DFT results

Experimentally, HgS (F-43m) has a highest zone-centre phonon of 177 cm⁻¹ (film, optical spectra). According to Stillinger-Weber (force field), metacinnabar (mercuric sulfide) (under uniaxial strain of +1% in the [001] direction, other dimensions fixed) (remark: without LO-TO splitting) has a maximum zone-center phonon frequency (no LO-TO splitting) of 346 cm⁻¹.